B3LYP run on Al3NbO7 [Cmcm] finished: calculated minimum direct energy gap = 2.793 eV, VRH shear modulus G = 61.53 GPa, isotropic Young's modulus in the Voigt–Reuss–Hill (VRH) scheme = 155.9 GPa, Poisson's ratio (Voigt–Reuss–Hill average) = 0.267, polycrystalline longitudinal sound velocity = 7.546 km/s, speed of sound (shear waves, polycrystal) = 4.255 km/s
revTPSS run on LuS2 [C2/m] finished: calculated minimum direct energy gap = 2.222 eV
HSE06 run on GeBi4Te7 [P-3m1], +1.5% [1-100]/[0001] shear strain finished: calculated minimum direct energy gap = 0.947 eV [measured: unstrained GeBi4Te7 (P-3m1): band gap 0.21 eV (powder, temperature dependence of resistivity in the intrinsic region)]
DD-r²SCANH run on IrSbS [Pca21] finished: calculated minimum direct energy gap = 2.229 eV
SCAN run on In2AlGaP3As [Cm], ε_biax = +1% in the (010) plane finished: calculated minimum direct energy gap = 1.157 eV
WC run on Mg3ZnO4 [P-43m], under an applied pressure of 4 GPa finished: calculated minimum direct energy gap = 2.814 eV
HSEsol run on CdZn3O4 [R3m] finished: calculated minimum direct energy gap = 1.538 eV [measured: CdZn3O4 (alloy, P63mc): band gap 2.46 eV (film, near-band-edge luminescence)]
LC-ωPBE run on C5N4 [R3c], under an applied pressure of 1 GPa finished: calculated minimum direct energy gap = 13.40 eV
WC run on HfZrNiS4 [Cm], -1% biaxial strain in the (001) plane (remark: doubtful: the gap is so narrow that the bands may be crossed or inverted) finished: calculated minimum direct energy gap = 0.028 eV
HSE06 run on CuGa3P2Te2 [P-4m2], in the CuGa3P2Se2 lattice finished: calculated minimum direct energy gap = 1.046 eV
LDA run on Rb2Na2SeTe [P4mm] finished: calculated minimum direct energy gap = 1.855 eV
evGW0@PBEsol run on Li2SiS3 [Cmc21], under an applied pressure of 8 GPa finished: calculated minimum direct energy gap = 5.097 eV
HISS+SOC run on Ca2AlGaSb2O10 [C2] finished: calculated minimum direct energy gap = 5.717 eV
PBEsol run on Rb2TaNbO6 [Cm], on the lattice of K2TaNbO6 finished: calculated minimum direct energy gap = 2.149 eV
HISS run on InGa4As2Sb3 [R3m], +1.5% uniaxial deformation along [0001] (remark: doubtful) finished: calculated minimum direct energy gap = 0.397 eV
r²SCAN+rVV10 run on alpha-PbO finished: calculated minimum direct energy gap = 2.665 eV [measured: smallest direct gap 2.84 eV (300 K, optical absorption)]